{"formula": "ZnPd3O7", "sg": "P-1, #2", "xc": "hybrid DFT (HSE06)", "calculated band gap [eV]": 2.4}
{"formula": "pyrite-type MnS2", "xc": "hybrid DFT (HSE06)", "calculated band gap [eV]": 2.2, "experiment": "band gap 2.0 eV (approximate value quoted from Zhou et al.)"}
{"formula": "ScZr5Be2B10", "sg": "Amm2, #38", "xc": "DFT (r2SCAN)", "calculated band gap [eV]": 0.0}
{"formula": "Sc4BC4", "sg": "I4/mmm, #139", "xc": "DFT (r2SCAN)", "calculated band gap [eV]": 0.0}
{"formula": "BaS2O6", "sg": "Pa-3", "xc": "hybrid DFT (HSE06)", "calculated band gap [eV]": 7.7}
{"formula": "SiS2", "sg": "P42/nmc, #137", "xc": "hybrid DFT (HSE06)", "calculated band gap [eV]": 2.6}
{"formula": "Mg13ZnSe14", "sg": "P3m1", "xc": "hybrid DFT (HSE06)", "calculated band gap [eV]": 1.0}
{"formula": "Zn4BeO5", "sg": "I-4", "xc": "TASK", "calculated band gap [eV]": 2.7}
{"formula": "LiAlTiO4", "sg": "Pnma, #62", "xc": "r²SCANh", "calculated band gap [eV]": 4.2}
{"formula": "KMnHTe", "sg": "P3m1, #156", "xc": "hybrid DFT (HSE06)", "calculated band gap [eV]": 2.9}
{"formula": "pseudowollastonite-type SrGeO3", "sg": "C2/c", "xc": "G0W0 with spin-orbit coupling", "calculated band gap [eV]": 6.4, "experiment": "band gap 5.2 eV (optical transmission)"}
{"formula": "BaCa4Ge2N6", "sg": "C2/m, #12", "xc": "hybrid DFT (HSE06)", "calculated band gap [eV]": 3.3}